Calculated properties

Q: What does r²SCAN+rVV10 give for MgSi2B2 (P-3m1)?
A: The density is 2.78 g/cm³, the energy above competing phases is 453 meV/atom, the cohesive energy is 4.47 eV/atom and the states at Fermi level is 0.27 per eV per atom.

Q: What does DFT-HSE06 give for half-Heusler IrTaGe?
A: The theoretical band gap is 1.61 eV.
When it is measured, the band gap is 1.64 eV (cubic half-Heusler (LiAlSi-type), ceramic, 300 K, UV-vis diffuse reflectance).

Task: estimate the r²SCAN+rVV10 result for YTe3 (Cmcm).
Answer: density 6.53 g/cm³, energy above competing phases -21 meV/atom, cohesive energy 4.05 eV/atom and states at Fermi level 0.20 per eV per atom

Q: What does DFT-HSE06 give for TiHf2O3 (P-62m)?
A: The net magnetic moment is 0.00 μB/atom.

Task: estimate the HSE06+D3 result for Cu4Ge2HI4Br (P3m1).
Answer: net magnetic moment 0.00 μB/atom

Task: estimate the HSE06 with spin-orbit coupling result for bcc SF6.
Answer: spin splitting at the conduction edge in HSE06 0.000 meV, band gap with spin-orbit coupling in HSE06 9.07 eV, spin splitting at the valence edge in HSE06 0.000 meV, split-off energy of the valence edge in HSE06 0.038 eV, linear coefficient of the valence edge's spin splitting in HSE06 0.00 eV Å and linear coefficient of the conduction edge's spin splitting in HSE06 0.00 eV Å

Task: estimate the r²SCAN+rVV10 result for In5Tl6Cs7 (R3c).
Answer: shear modulus 5 GPa and Young's modulus 14 GPa

Q: What does DFT-r2SCAN give for inverse spinel Co2MgO4 (Imma)?
A: The shear modulus is 81 GPa and the Young's modulus is 214 GPa.